At the TPSS level, Hf<sub>2</sub>CN in R-3m, #166 shows a density of states within about 0.4 eV of the Fermi level of 0.228 states/eV per atom.
According to revPBE, Li<sub>2</sub>O(111) surface in Fm-3m, #225 (16.0 Å film) has a calculated band gap of 3.2 eV. As measured, bulk Li2O (Fm-3m) has an optical gap of 6.6 eV (optical absorption).
At the DFT-PBE level, a (0001) film of Li (about 10 Å thick, with Ag for the outermost Li) shows a density of states within about 0.2 eV of the Fermi level of 0.359 states/eV per atom.
According to DFT-PBE, TaNbO<sub>5</sub>(010) surface in P2<sub>1</sub>/m, #11 (7.7 Å film) has a calculated band gap of 2.3 eV.
According to DFT (r2SCAN), Fe<sub>2</sub>PtNi in Cmmm, #65 has a density of states within about 0.4 eV of the Fermi level of 0.625 states/eV per atom, a spin polarisation near the Fermi level of -56.82 % and a largest spin moment on one atom of 3.109 μB.
At the DFT-PBEsol level, Zn<sub>2</sub>SSe(11-20) surface in P3m1, #156 (3.9 Å film) shows an electron affinity of 3.2 eV.
At the DFT-PBEsol level, a neutral C vacancy (next to 2 Hf and 4 Ta) in HfTa4C5 in C2/m (30-atom cell) shows a density of states within about 0.4 eV of the Fermi level of 0.299 states/eV per atom.
At the MACE-MPA-0 (machine-learned potential) level, a neutral lithium interstitial defect (Li<sub>i</sub>) in SnGe<sub>3</sub>Si<sub>2</sub>N<sub>8</sub> in Imm2, #44 (28-atom cell, from the pure elements) shows a formation energy of 1.6 eV.
According to DFT (r2SCAN), substitutional nitrogen on the sulfur site (N<sub>S</sub>) (site 4 of 4) in TaMo<sub>3</sub>S<sub>8</sub> in P-6m2, #187 (12.5% N) has a density of states within about 0.4 eV of the Fermi level of 0.064 states/eV per atom.
According to r²SCAN+rVV10, glaserite-type K3NaSe2O8 in P-3m1 has a volume of 15 Å³/atom. Experiment gives it a volume of 16.29 Å³/atom (diffraction).
At the DFT (LDA) level, Mg<sub>2</sub>CdHg<sub>2</sub>S<sub>5</sub> in I-4m2, #119 shows a lowest optical phonon at the zone centre (negative if imaginary) of 26.76 cm⁻¹.
At the DFT (r2SCAN) level, Hf<sub>2</sub>Ti<sub>2</sub>VN<sub>5</sub> in Imm2, #44 (remark: doubtful) shows a largest spin moment on one atom of 1.460 μB.
At the LDA (VWN) level, Au(111) surface (14.2 Å film) (remark: doubtful: it includes the strain energy of another functional's geometry) shows a surface energy of 1.2 J/m2. Measurements on Au (Fm-3m) find a mean surface energy of 1.4 J/m² (solid-vapor).
At the PBEsol+D3(BJ) level, a neutral As vacancy (next to 1 Al and 3 Ga) in InGaAlAs3 in P3m1 (24-atom cell, from the pure elements) (remark: doubtful) shows a formation energy of 3.1 eV.
According to HSE06@PBE, a sheet of delta-GaSe in P63mc (2 layers) has an ionization potential of 5.9 eV. As measured, GaSe (phase not stated) has an ionisation energy of 5.4 eV.
According to DFT-PBEsol, BaTe2S in P-421m has a bulk modulus of 29 GPa.
According to r²SCAN+rVV10, an atomically thin sheet of WMoS<sub>2</sub>Te<sub>2</sub> in Cm, #8 (2 layers) has an electron affinity of 3.9 eV.
According to DFT-PBE, gallium at a substitutional site (Ga<sub>Ge</sub>) (site 2 of 2) in 4H-Ge (12.5% Ga) has a lattice constant a of 4.057 Å, a lattice constant c of 13.51 Å, a mean distance from the doped site to its 4 nearest neighbours of 2.517 Å and a change in volume per atom of 0.385 %.
At the DFT (r2SCAN) level, Pb<sub>4</sub>FeRuTa<sub>2</sub>O<sub>12</sub> in I4/mmm, #139 shows a volume of 13 Å³/atom.
According to DFT-PBE, AlH<sub>3</sub>(010) surface in Pnnm, #58 (7.4 Å film) has an ionization potential of 7.0 eV.
At the DFT-PBE level, Cu<sub>2</sub>ScN<sub>2</sub>I(100) surface in I-4m2, #119 (6.1 Å film) shows a work function of 5.3 eV.
At the PBE0@PBE level, substitutional molybdenum on the aluminum site (Mo<sub>Al</sub>) (site 3 of 3) in Al<sub>3</sub>GaO<sub>6</sub> in R3, #146 (1 in 12) shows a calculated gap between filled and empty levels of 3.800 eV, a net spin moment of the cell of 3 μB and a largest spin moment on one atom of 2.356 μB.
According to MACE-MPA-0 (machine-learned potential), ScInGeSiO<sub>7</sub> in P1, #1 has a shear modulus (Hill average) of 54.55 GPa, a Young's modulus (Hill average) of 144.7 GPa, a highest zone-centre vibration of the computed cell of 1004 cm⁻¹, an energy of mixing from In2GeSiO7 and Sc2GeSiO7 in the Cm structure of 9.720 meV/atom, a Poisson's ratio (Hill average) of 0.326 and a longitudinal speed of sound in a polycrystal of 6.905 km/s.
At the MACE-MPA-0 (machine-learned potential) level, CdCoTe<sub>2</sub> in R3m, #160 (remark: not the ground state) shows a volume of 30 Å³/atom.
At the r²SCAN+D3(BJ)-ATM level, a neutral vacant nitrogen site (Vac<sub>N</sub>) in anti-NiAs-type NbN (36-atom cell, N-rich) shows a formation energy of 3.3 eV.
According to DFT-PBEsol, a thin film exposing the (110) face of GaBi (about 13 Å thick) (remark: doubtful) has a density of states within about 0.2 eV of the Fermi level of 0.052 states/eV per atom.
At the PW91 level, SiS<sub>2</sub>(001) surface in Pa-3, #205 (8.5 Å film) (remark: doubtful: it includes the strain energy of another functional's geometry) shows a surface energy of -1.2 J/m2.
According to PBEsol+D3, an atomically thin sheet of InBr<sub>3</sub> in C2/m, #12 (2 layers) has an electron affinity of 4.6 eV.
According to DFT (LDA), Fe<sub>2</sub>Te<sub>3</sub>Se in Pm, #6 has a density of states within about 0.4 eV of the Fermi level of 0.354 states/eV per atom and an energy of mixing from FeTe2 and FeSe2 in the Pnnm structure of 37.20 meV/atom.
At the DFT (LDA) level, ZrVSi<sub>2</sub>(100) surface in Pmn2<sub>1</sub>, #31 (3.7 Å film) shows a surface energy of 2.2 J/m2.
According to PW91, delafossite PdCoO<sub>2</sub> (remark: doubtful) has a density of states within about 0.2 eV of the Fermi level of 0.181 states/eV per atom and a mean Fermi velocity of 4.772 10⁵ m/s.
At the PET-OMat-S (machine-learned potential) level, CdZnS<sub>2</sub> in P3m1, #156 shows a volume of 23 Å³/atom.